Experiment gives unstrained MoP (P-6m2) a band gap of 0 eV (a metal, no gap). According to PBEsol, MoP [Cmcm] (on the lattice of CrP) has a computed band gap of 0.0 eV.